Simulation summary

With TM, we obtain for cubic VRh3 (space group Pm-3m) a near-Fermi-level density of states (DOS, window half-width ≈ 0.2 eV) of 0.573 states/eV per atom and a mean Fermi velocity ⟨v_F⟩ of 4.874 10⁵ m/s.
With PET-MAD-S 1.6 (machine-learned potential), we obtain for cubic Pd3In (space group Pm-3m) a volume per atom of 16 Å^3/atom.
With MACE-MPA-0 (machine-learned potential), we obtain for cubic molybdenum diphosphide (MoP2) (space group Pa-3) a frequency of the lowest Γ-point optical mode (negative values denote imaginary frequencies) of -154.7 cm⁻¹.
Experimentally, unstrained BaTiO3 (tetragonal, P4mm) has a smallest direct gap of 3.05 eV (single crystal, 298 K, from k^2 extrapolation, optical absorption edge). Calculations on orthorhombic barium titanate (+1.5% [010]/[100] shear strain) with DD-RSH-CAM yield a computed minimum direct energy gap of 5.527 eV.
With SevenNet-0 (machine-learned potential), we obtain for rhombohedral Zr4Ru (space group R-3m) (remark: doubtful: it relaxed to a cell whose proportions differ from the given one's by over 8%) an elastic modulus C11 of 112.1 GPa, an elastic modulus C12 of 104.1 GPa, an elastic modulus C13 of 76.38 GPa, an elastic modulus C33 of 133.9 GPa and an elastic modulus C44 of 5.21 GPa.
Calculations on trigonal PdAu3Ga6 (space group P3m1) (at p = 8 GPa) with r2SCAN meta-GGA yield a (V − V_0)/V_0 of -6.515 %.
With MACE-MPA-0 (machine-learned potential), we obtain for tetragonal Li2MgSnS4 (space group I-4) a ΔH_f of -1.1 eV/atom.
Experiment gives unstrained MgMoO4 (C2/m) a refractive index of 1.83 (powder, at 589 nm, middle principal value, grain immersion in white light). With HSE06+BSE, we obtain for beta-magnesium molybdate (biaxially strained by -2.25% in the (001) plane) an electron–hole binding energy of the lowest direct excitonic state of 2.127 eV, an E_X (lowest bright state) of 4.275 eV and a refractive index at 589 nm including excitonic effects of 1.942.
Calculations on tetragonal CaP2S4 (space group I4/m) with PBEsol+D3 yield a near-Fermi-level density of states (DOS, window half-width ≈ 0.2 eV) of 0.265 states/eV per atom.
Calculations on La2Co2Ge (space group R-3m) with MS1 yield a near-Fermi-level density of states (DOS, window half-width ≈ 0.2 eV) of 1.102 states/eV per atom.
Calculations on monoclinic Mg2Ge3ZnS6 (space group P2/m) (lattice parameters set to Mg2Cd3ZnS6 values) with DFT-LDA yield a near-Fermi-level density of states (DOS, window half-width ≈ 0.4 eV) of 0.053 states/eV per atom.
With GGA-PBEsol, we obtain for tetragonal LiIn5S4Se4 (space group P-42m) (-2% [110] uniaxial strain) an average electron effective mass of 0.14 m_0.
Calculations on MgPb3S2Se2 (space group R3m) with GGA-PBEsol yield a hole conductivity effective mass (directional harmonic mean) of 0.158 m_0.
Calculations on tetragonal PbSnZnTe3 (space group I4mm) with HSE06 hybrid DFT yield a near-Fermi-level density of states (DOS, window half-width ≈ 0.2 eV) of 0.124 states/eV per atom.
With SevenNet-0 (machine-learned potential), we obtain for Pb3ZrTi2O9 (space group P4/mmm) (at 3 GPa) a volume per atom of 13 Å^3/atom.
With DFT-LDA, we obtain for FeIrPt6 (space group I4/mmm) (+2% biaxial strain in the (001) plane) a volume per atom of 14 Å^3/atom.
Calculations on KC2N2I (space group C2/m) (-1% uniaxial strain along [010]) with HSE06 hybrid DFT yield a computed minimum direct energy gap of 6.023 eV.
Calculations on tetragonal Ti4CrN4 (space group I4/m) with PET-OMat-S (machine-learned potential) yield a ΔH_f of -1.5 eV/atom.
Calculations on HfPt2Se4Te2 (space group Cm) (+2% biaxial strain in the (001) plane) with SCAN+rVV10 (remark: doubtful: the gap is so narrow that the bands may be crossed or inverted) yield a computed minimum direct energy gap of 0.626 eV.
With BEEF-vdW, we obtain for tetragonal HfTaCoSi2 (space group I-4m2) a ΔH_f of -0.1 eV/atom.
With HSE06 hybrid DFT, we obtain for rhombohedral BaPb2Sc4O9 (space group R-3m) a computed minimum direct energy gap of 3.443 eV.
Calculations on orthorhombic ordered In0.75Ga0.25P (space group Amm2) with PET-OMat-S (machine-learned potential) yield a frequency of the lowest Γ-point optical mode (negative values denote imaginary frequencies) of 50.27 cm⁻¹.
With RPA@r2SCAN, we obtain for rhombohedral AuInSe2 (space group R-3m) (remark: doubtful: it includes the strain energy of another functional's geometry) a ΔH_f of -0.2 eV/atom.
With GGA-PBEsol, we obtain for tetragonal Mg5PrLu2 (space group I4/mmm) (remark: doubtful: the run may have ended in a false, metastable or unconverged electronic or spin state) a magnetization M of 0.3 μB/atom.